{"compound": "DyYFe4", "space_group": "F-43m", "method": "r²SCAN", "remark": "4f levels left out", "theoretical E_gap [eV]": 0.0}
{"compound": "BaCuSeF (102)", "space_group": "P4/nmm", "method": "r2SCAN+rVV10", "surface energy [J m⁻²]": 0.6}
{"compound": "CdZn3Te4", "space_group": "P-43m", "method": "r²SCAN", "high-frequency dielectric constant ε_∞ (r2SCAN)": 7.78}
{"compound": "CeFe9Si4", "space_group": "I4/mcm", "method": "r²SCAN", "theoretical E_gap [eV]": 0.0, "measured": "band gap = 0 eV (metallic, no gap)"}
{"compound": "Cu4O3", "space_group": "I41/amd", "method": "GGA-PBEsol", "atomic volume [Å³ per atom]": 12, "measured": "volume = 12.09 Å³/atom (diffraction)"}
{"compound": "Zr2Te3", "space_group": "R-3", "method": "r2SCAN+rVV10", "compression modulus [GPa]": 58}
{"compound": "Mg13Pt2", "space_group": "P-1", "system": "compare: mixture", "method": "PBEsol against the same mixture relaxed again", "PBEsol energy relative to the mixture of competing phases [meV per atom]": 38}
{"compound": "Ba2Pd3P3", "space_group": "Immm", "system": "(116) surface", "method": "r²SCAN", "remark": "on (116), with the saddle 0.72 eV below the gas", "activation barrier E_a for dissociative adsorption of H2S(g) calculated with the r2SCAN functional [eV]": 0.00}